| Compound | Symmetry | System | Method | Remark | Result | observed |
|---|---|---|---|---|---|---|
| ordered Hf<sub>0.5</sub>Zr<sub>0.5</sub>TaSe<sub>4</sub> | P2/m | +1.5% biaxial strain in the (001) plane | rev-vdW-DF2 | - | theoretical band gap 0.0 eV | - |
| AuBr | F-43m | - | DFT-LDA | - | theoretical band gap 0.0 eV | - |
| Si8CGe7 | C2 | - | DFT (r2SCAN) | - | lattice constant a 12.02 Å; lattice constant b 5.386 Å; lattice constant c 10.78 Å; density 3.963 g/cm³; mean distance to the nearest neighbour 2.242 Å; β of the conventional cell 116.5 ° | - |
| InB<sub>7</sub>P<sub>5</sub>As<sub>3</sub> | Cm | - | PET-OMAD-S (machine-learned potential) | - | formation energy -0.1 eV per atom | - |
| ordered Sc<sub>0.5</sub>In<sub>0.5</sub>N | R-3m | - | hybrid DFT (HSE06) | - | theoretical band gap 3.1 eV | - |
| NiSnO2Cl2 | - | sheet | HSEsol | doubtful | electron affinity 4.1 eV | - |
| SrLaCuO<sub>4</sub> | Cmmm | - | DFT (r2SCAN) | - | volume 13 Å³ per atom | - |
| DyCo2SnGe | #107 | - | PET-OMat-S (machine-learned potential) | - | elastic constant C44 61.23 GPa | - |
| In<sub>3</sub>AlN<sub>3</sub>Sb | Pmm2 | - | DFT (PBE) | - | density of states within about 0.2 eV of the Fermi level 0.155 states/eV per atom | - |
| Cd<sub>2</sub>B<sub>2</sub>O<sub>5</sub> | P-1 | +1.5% biaxial strain in the (010) plane | PBE+D3 | doubtful | hole mass (harmonic mean over directions) 3.849 m_e | - |
| Ba<sub>2</sub>ZrSnO<sub>6</sub> | P4/mmm | - | MACE-MPA-0 (machine-learned potential) | - | volume 15 Å³ per atom | - |
| VWS4 | #187 | -3% (0001) biaxial strain | PBE+D3(BJ) | - | volume 16 Å³ per atom | - |
| ordered In<sub>0.5</sub>Ga<sub>1.5</sub>O<sub>3</sub> | R-3 | R-3 order with 12% unlike pairs | DFT (r2SCAN) | doubtful: it includes the strain energy of another functional's geometry | energy relative to the R3 order 3.423 meV/atom | - |
| baddeleyite (ZrO<sub>2</sub>) | - | - | DFT (PBEsol) | - | volume 12 Å³ per atom | volume 11.70 Å³/atom (diffraction) |
| wurtzite CdTe | P63mc | - | PBE+D3(BJ) | without LO-TO splitting | highest zone-center phonon frequency 147 cm⁻¹ | CdTe (F-43m): highest zone-centre phonon 141 cm⁻¹ (Raman scattering) |
| ordered MnGa<sub>0.5</sub>Al<sub>0.5</sub>Pb | P4mm | - | DFT (PBEsol) | - | formation energy 0.1 eV per atom | - |
| CoCu<sub>3</sub> | R-3m | -1.5% biaxial strain in the (11-20) plane | vdW-DF2 | - | net magnetic moment 0.4 μB per atom | - |
| Fe<sub>2</sub>CoPd<sub>2</sub>Ni<sub>3</sub> | C2/m | - | EAM (force field) | - | lowest optical phonon at the zone centre (negative if imaginary) 74.47 cm⁻¹ | - |
| ordered In<sub>0.5</sub>Al<sub>0.5</sub>N | R3m | - | hybrid DFT (HSE06) | - | theoretical band gap 1.8 eV | In0.5Al0.5N (alloy, wurtzite, P63mc): optical gap 2.56 eV (film, sputtered on sapphire, degenerate n-type 10^20-10^21 cm-3, Burstein-Moss shifted) |
| In3GaO6 | R3 | - | PBEsol+D3(BJ) | - | theoretical band gap 1.1 eV | - |
| rutile-type IrO<sub>2</sub> | - | -3% uniaxial strain along [110] | DFT (PBEsol) | - | lowest optical phonon at the zone centre (negative if imaginary) 164.0 cm⁻¹ | - |
| Nb<sub>3</sub>V<sub>2</sub>N<sub>5</sub> | C2/m | - | PET-OMat-S (machine-learned potential) | not the ground state | lowest optical phonon at the zone centre (negative if imaginary) -96.69 cm⁻¹ | - |
| AuAl | R-3m | - | SevenNet-0 (machine-learned potential) | - | elastic constant C44 25.90 GPa; Poisson's ratio (Hill average) 0.435 | - |
| SrAu4CTe | R3m | - | DFT (PBE) | - | density of states within about 0.2 eV of the Fermi level 0.645 states/eV per atom | - |